compound & symmetry & case & method & remark & calculated VBM–CBM gap [eV] & measured \\
\hline
ordered ZnSe$_{0.5}$Te$_{0.25}$S$_{0.25}$ & Amm2 & - & hybrid DFT (HSE06) & - & 1.6 & - \\
Sn$_6$Mn$_6$Mg & P6/mmm & AFM, alternating (10$\bar{1}$1) planes & DFT (PBEsol) & - & 0.0 & - \\
ordered Mg$_{0.25}$Cd$_{0.25}$Zn$_{0.5}$O & P3m1 & P3m1 configuration, 30% heteroatomic pairs & HSE06@PBE & - & 1.8 & - \\
ordered Sn$_{0.5}$Ge$_{0.5}$O & P4/nmm & - & rev-vdW-DF2 & - & 0.9 & - \\
rock-salt ScN & Fm$\bar{3}$m & - & hybrid DFT (HSE06) & doubtful: the step to a band edge, which was taken from another method's bands, may not hold here & 0.9 & band gap 0.9 eV \\
LiI & P6$_3$mc & +1.2% (0001) biaxial strain & DFT (PBEsol) & - & 4.1 & LiI (P63mc): optical gap 6.12 eV (film, exciton spectrum) \\
WMoS4 & P-6m2 & - & PBE0@PBE & - & 1.9 & WMoS4 (alloy, P63/mmc): band gap 1.4 eV (photoluminescence at ambient conditions) \\
GaTlSSe & P$\bar{6}$m2 & - & r2SCAN+rVV10 & - & 0.7 & - \\